Calculated properties

optB86b-vdW run on GaCuRhIr [F-43m] finished: formation energy = -0.25 eV per atom
r2SCAN+rVV10 run on MnPbBr2I2 [C2/m] finished: formation energy = -1.17 eV per atom
SevenNet-l3i5 (machine-learned potential) run on V2CGa MAX phase finished: formation energy = -0.55 eV per atom
DFT (PBEsol) run on ordered W0.75Mo0.25Ta2 [Immm] finished: formation energy = -0.08 eV per atom
DFT (r2SCAN) run on nickel digermanide [Pnnm] finished: formation energy = -0.07 eV per atom
DFT (r2SCAN) run on ordered Y3Zn0.5Hg1.5In [I4mm] finished: formation energy = -0.58 eV per atom
DFT (PBEsol) run on Ca2CrMoO8 [I-4m2] finished: formation energy = -2.52 eV per atom
hybrid DFT (HSE06) run on BiBa4Cl5 [Immm] (remark: doubtful: it includes the strain energy of another functional's geometry) finished: formation energy = -2.33 eV per atom
MACE-MPA-0 (machine-learned potential) run on CdNa2Br4 [Cmmm] finished: formation energy = -1.43 eV per atom
DFT (r2SCAN) run on MgSrBa2S4 [Cmmm] finished: formation energy = -2.07 eV per atom
MACE-MPA-0 (machine-learned potential) run on LaIr2Zn2 [I4/mmm] finished: formation energy = -0.36 eV per atom
BEEF-vdW run on Ni2LuLa2 [Cmmm] finished: formation energy = -0.29 eV per atom
DFT-LDA run on ordered In0.25Ga0.75P0.25As0.75 [P3m1] (remark: doubtful: it includes the strain energy of another functional's geometry) finished: formation energy = -0.26 eV per atom
PET-OMat-S (machine-learned potential) run on InSc2Te2S2 [C2/m] finished: formation energy = -1.18 eV per atom
rVV10 run on SnNbTiHf [P4mm] (remark: doubtful: it includes the strain energy of another functional's geometry) finished: formation energy = -0.21 eV per atom
hybrid DFT (HSE06) run on Ag2SrS2 [I41/amd] finished: formation energy = -1.01 eV per atom
PET-OMat-S (machine-learned potential) run on NiRh3Mo2 [P-6m2] finished: formation energy = -0.08 eV per atom
MACE-MPA-0 (machine-learned potential) run on Mg5CaAs4 [P-3m1] finished: formation energy = -0.77 eV per atom
DFT (PBEsol) run on AlB2-type hafnium diboride [P6/mmm] finished: formation energy = -1.08 eV per atom [experimental value: formation enthalpy -336.2 kJ/mol (hexagonal)]
rev-vdW-DF2 run on Ag3Rb2KSb2 [R-3m] finished: formation energy = -0.31 eV per atom
SOGGA run on Ni3Hf [Pm-3m] finished: formation energy = -0.53 eV per atom [experimental value: Ni3Hf (P63/mmc): formation enthalpy -200 kJ/mol]
DFT-LDA run on Ca2AgBr5 [C2/c] (remark: doubtful: it includes the strain energy of another functional's geometry) finished: formation energy = -1.94 eV per atom
PET-OMAD-S (machine-learned potential) run on GaInAlAsP2 [C2221] finished: formation energy = -0.35 eV per atom
DFT (r2SCAN) run on SiN3Cl [P21/m] finished: formation energy = 0.24 eV per atom
LAK run on ThK2IBr5 [Cm] (remark: doubtful: it includes the strain energy of another functional's geometry) finished: formation energy = -2.10 eV per atom
DFT (PBEsol) run on NaCsSe [P-6m2] finished: formation energy = -1.03 eV per atom
DFT (PBEsol) run on ordered Ga0.5Al0.5As0.75Sb0.25 [C2] finished: formation energy = -0.29 eV per atom
MS2 run on HgNa2Te [Fm-3m] (remark: doubtful: it includes the strain energy of another functional's geometry) finished: formation energy = -0.63 eV per atom
DFT (r2SCAN) run on BeCd2SSe2 [P3m1] finished: formation energy = -0.78 eV per atom
hybrid DFT (HSE06) run on PbSn5S6 [C2/m] finished: formation energy = -0.38 eV per atom
DFT (PBEsol) run on Mg5CaP4 [P-3m1] finished: formation energy = -0.81 eV per atom
optB88-vdW run on Ga3B2As5 [I-4m2] (remark: doubtful: it includes the strain energy of another functional's geometry) finished: formation energy = -0.03 eV per atom